DFT results

## Li$_3$PO$_2$F$_4$ in #40
an optimally tuned hybrid (PBE-based) results
calculated excess of the least direct gap over the band gap, by the optimally tuned hybrid: 0.08 eV
tuned share of exact exchange at short range: 41.6 %
spread of the Wannier function that it's tuned on: 1.19 Å²

## Ir$_6$Mn$_6$Ta in #65
r2SCAN meta-GGA results
volume: 14.3 Å³/atom

## HfCu$_3$LiS$_4$ in #215
HSE06 hybrid DFT results
energy of formation: -0.98 eV/atom

## CsFeSiO4 in F-43m
r2SCAN meta-GGA results
density: 3.59 g/cm³
cohesive energy: 5.41 eV/atom

## Os$_3$W$_5$B$_2$C$_5$ in #160, nonmagnetic calculation
r2SCAN meta-GGA results
density: 16.26 g/cm³
cohesive energy: 7.72 eV/atom
states at Fermi level: 0.328 per eV per atom

## Cu$_2$CaNaP$_2$ in #194
r2SCAN meta-GGA results
energy of formation: -0.69 eV/atom

## Y6OsCd2 in Immm
r2SCAN meta-GGA results
net moment: 0.08 μB/atom

## ZnBe2N2 in Amm2
an optimally tuned hybrid with spin-orbit coupling results
calculated band gap: 3.95 eV

## Lu5Ir3B in P63/mcm
r2SCAN meta-GGA results
density: 13.92 g/cm³
energy above competing phases: 277 meV/atom
cohesive energy: 6.11 eV/atom
states at Fermi level: 0.72 per eV per atom

## rutile MnF$_2$ in #136
r2SCAN+U+rVV10 results
density: 3.94 g/cm³
energy above competing phases: -210 meV/atom
observed: density = 4 g/cm³

## Cu$_2$La$_3$Br$_2$ in #187
r2SCAN meta-GGA results
calculated band gap: 0.00 eV

## NbCuI$_6$ in #10, shells: Cu 3d I 5p
PBE-1/2 on Cu 3d and I 5p results
excess of the least direct gap over the band gap in PBE-1/2 on Cu 3d and I 5p: 0.03 eV

## rocksalt ThS
r2SCAN meta-GGA results
bulk modulus: 124 GPa
observed: bulk modulus = 145 GPa (powder, isothermal, static compression)

## Li3MnSnP3 in Pmmn
r2SCAN meta-GGA results
largest atomic moment: 3.80 μB
magnetisation: 0.00 T
lead of parallel spins over the best other order: -554.7 meV per magnetic atom

## InHo$_3$O$_6$ in #146
optB86b-vdW results
density: 8.39 g/cm³
energy above competing phases: 51 meV/atom

## Ge$_3$B$_4$O$_8$Te$_4$ in #1
DFT (PBE) results
energy of formation: -1.48 eV/atom

## CdMg$_3$CaTe$_5$ in #160
HSE06 hybrid DFT results
calculated least direct gap: 2.43 eV

## NaMnVO4 in C2/c
r2SCAN+U results
largest atomic moment: 4.03 μB
magnetisation: 0.00 T
lead of parallel spins over the best other order: -1.5 meV per magnetic atom

## NaB$_2$AsO$_6$ in #163
r2SCAN meta-GGA results
density: 3.64 g/cm³
energy above competing phases: 34 meV/atom
cohesive energy: 5.41 eV/atom

## KPO$_2$F$_2$ in #62
PBE0 results
calculated band gap: 7.97 eV

## VTiSe$_4$ in #10, double counting: fixed, kelvin: 600
PBEsol+DMFT at 600 K with a fixed double counting, paramagnetic results
paramagnet's gap by DMFT: 0.0 eV
mass enhancement by DMFT: 1.7
electronic heat capacity coefficient γ by DMFT, per formula unit: 19.5 mJ/(mol K²)
paramagnet's largest lasting local moment along one axis by DMFT: 0.9 μB
largest instantaneous local moment along one axis by DMFT: 1.99 μB

## Cs$_2$TeS$_3$ in #9
HSEsol results
energy of formation: -0.81 eV/atom

## Pd$_3$Ba$_3$Na$_4$ in #65
r2SCAN+rVV10 results
density: 3.87 g/cm³
energy above competing phases: 71 meV/atom
cohesive energy: 2.72 eV/atom
states at Fermi level: 0.55 per eV per atom

## schreibersite (Fe$_3$P)
r2SCAN meta-GGA results
volume: 11.4 Å³/atom

## rhombohedral perovskite AlBiO$_3$
HSE06 hybrid DFT results
calculated band gap: 4.14 eV

## VRuO$_4$ in #8
r2SCAN meta-GGA results
remark: the magnetic order is undecided
largest atomic moment: 0.54 μB
magnetisation: 0.00 T
size of the spin polarisation at Fermi level: 0.0 %
lead of parallel spins over the best other order: -1 meV per magnetic atom

## VLiCs$_2$O$_4$ in #216
DFT (PBE) results
volume: 19.0 Å³/atom
observed: VLiCs2O4 (Cmc21): volume = 19.02 Å³/atom (diffraction)

## FeTlSe$_2$ in #12
r2SCAN meta-GGA results
largest atomic moment: 3.28 μB
magnetisation: 0.00 T
lead of parallel spins over the best other order: -515 meV per magnetic atom
observed: ordered moment = 2.1 μB (for Fe, moment perpendicular to chain)

## InCl in #63
r2SCAN+rVV10 results
volume: 28.1 Å³/atom
observed: InCl (P213): volume = 29.56 Å³/atom (diffraction)

## KCs$_4$F$_5$ in #166
PBEsol, fully quasi-harmonic results
mean linear thermal expansion at 300 K in the full quasi-harmonic approximation by PBEsol: 62.4 10⁻⁶/K

## PbRa$_2$TeO$_6$ in #148
r2SCAN meta-GGA results
net moment: 0.00 μB/atom

## W$_2$NbCsSe$_6$ in #189
HSE06 hybrid DFT results
calculated band gap: 1.58 eV